DFT results

## orthorhombic KRbAg2O4 [Amm2]
MACE-MPA-0 (machine-learned potential) results
polycrystalline transverse sound velocity: 1.904 km/s
elastic Debye temperature θD: 228.7 K

## rhombohedral Al7P2As3Sb2 [R3m]
DFT (PBEsol) results
polycrystalline transverse sound velocity: 3.212 km/s
elastic Debye temperature θD: 370.0 K

## monoclinic Ca3AlGa2Si2NbO14 [C2]
DFT (PBEsol) results
polycrystalline transverse sound velocity: 3.121 km/s
elastic Debye temperature θD: 454.9 K

## monoclinic Mo2SiGe3 [Cm]
DFT (PBEsol) results
polycrystalline transverse sound velocity: 4.321 km/s
elastic Debye temperature θD: 581.8 K

## monoclinic BaCaPdO4 [P2/m]
vdW-DF3-opt1 results
polycrystalline transverse sound velocity: 2.972 km/s
elastic Debye temperature θD: 387.8 K

## monoclinic Ge2Sn2TeSSe2 [Cm]
SevenNet-0 (machine-learned potential) results
remark: doubtful: it relaxed to a cell whose proportions differ from the given one's by over 8%
polycrystalline transverse sound velocity: 1.204 km/s
elastic Debye temperature θD: 132.2 K

## orthorhombic Rb2Au2SeS3 [Amm2]
DFT (PBEsol) results
polycrystalline transverse sound velocity: 1.481 km/s
elastic Debye temperature θD: 164.4 K

## triclinic Zn2Ge2P2SbAs [P1]
CAM-B3LYP results
polycrystalline transverse sound velocity: 3.211 km/s
elastic Debye temperature θD: 373.4 K

## monoclinic Mg2Bi2S4IBr [Cm]
hybrid DFT (HSE06) results
polycrystalline transverse sound velocity: 2.096 km/s
elastic Debye temperature θD: 236.3 K

## AlB2N2P [I-4m2]
DFT (LDA) results
polycrystalline transverse sound velocity: 7.311 km/s
elastic Debye temperature θD: 1148 K

## rhombohedral Mo2Co3Cu [R-3m]
DFT (PBEsol) results
polycrystalline transverse sound velocity: 3.484 km/s
elastic Debye temperature θD: 508.0 K

## InPS3Se [P1]
N12 results
polycrystalline transverse sound velocity: 1.824 km/s
elastic Debye temperature θD: 203.2 K

## monoclinic AlGa3P2Bi2 [C2]
PET-MAD-S 1.6 (machine-learned potential) results
polycrystalline transverse sound velocity: 2.441 km/s
elastic Debye temperature θD: 274.3 K

## orthorhombic scandium orthovanadate [Cmcm]
DFT (PBEsol) results
polycrystalline transverse sound velocity: 3.689 km/s
elastic Debye temperature θD: 520.4 K

## CoPt5 [P4/mmm]
DFT (PBEsol) results
polycrystalline transverse sound velocity: 2.078 km/s
elastic Debye temperature θD: 286.5 K

## tetragonal MnCo2InGa2 [I4/mmm]
SevenNet-l3i5 (machine-learned potential) results
polycrystalline transverse sound velocity: 2.107 km/s
elastic Debye temperature θD: 292.2 K

## tetragonal Fe2RuGa3 [P4/mmm]
DFT (PBEsol) results
polycrystalline transverse sound velocity: 3.064 km/s
elastic Debye temperature θD: 442.0 K

## monoclinic Cd3ZnHgSe4Te [Cm]
MACE-MPA-0 (machine-learned potential) results
polycrystalline transverse sound velocity: 1.591 km/s
elastic Debye temperature θD: 170.8 K

## monoclinic Li4AgAu3Se4 [C2/m]
DFT (PBEsol) results
polycrystalline transverse sound velocity: 0.945 km/s
elastic Debye temperature θD: 115.3 K

## ScGa2AlN4 [Pmm2]
DFT (PBEsol) results
polycrystalline transverse sound velocity: 3.989 km/s
elastic Debye temperature θD: 583.5 K

## tetragonal Co2Al3RuCu2 [I4mm]
PET-OMat-S (machine-learned potential) results
remark: doubtful: it relaxed to a cell whose proportions differ from the given one's by over 8%
polycrystalline transverse sound velocity: 2.892 km/s
elastic Debye temperature θD: 416.0 K

## B2 CoAl [Pm-3m]
DFT (r2SCAN) results
polycrystalline transverse sound velocity: 4.693 km/s
elastic Debye temperature θD: 690.0 K
observed: Debye temperature = 630 K (calorimetric, adiabatic low-temperature calorimetry)

## Ca2P2O7 [C2/m]
DFT (PBEsol) results
polycrystalline transverse sound velocity: 3.906 km/s
elastic Debye temperature θD: 552.5 K

## hexagonal Ba3Sr3B2P2O6 [P-6m2]
MACE-MPA-0 (machine-learned potential) results
polycrystalline transverse sound velocity: 2.788 km/s
elastic Debye temperature θD: 335.0 K